1. fluorite CdF2 in Fm-3m, #225, -2.25% strain along the [111] axis, no transverse cell relaxation: rSCAN calculated smallest direct gap 4.119 eV; vs expt.: unstrained CdF2 (Fm-3m): smallest direct gap 8.4 eV
2. AuCaSrP in F-43m, #216: HSE06 calculated smallest direct gap 0.981 eV
3. ZnSiN2 in I-42d, #122, biaxially strained by +1.2% in the (001) plane: HSE06 calculated smallest direct gap 4.702 eV
4. Zn3Hg2MgSe6 in P3m1, #156: r2SCAN+D4 calculated smallest direct gap 0.637 eV
5. SrLi4Sb2 in R-3m, #166, shear strain of +3% between the [1-100] and [0001] directions: HSE06 calculated smallest direct gap 2.046 eV, energy relative to the unstrained cell 1.312 meV/atom, shear stress 0.604 GPa
6. marcasite-type FeSe2 in Pnnm: HSE06 calculated smallest direct gap 2.225 eV
7. tetragonal BaO2 in I4/mmm, -4.5% biaxial strain in the (110) plane: GW (G0W0 from HSE06) calculated smallest direct gap 4.313 eV
8. SiGe in P-6m2, #187, +1% biaxial strain parallel to (0001), zero out-of-plane strain: HSE06 calculated smallest direct gap 0.998 eV, energy relative to the unstrained cell 2.776 meV/atom, mean in-plane stress, positive in tension 2.174 GPa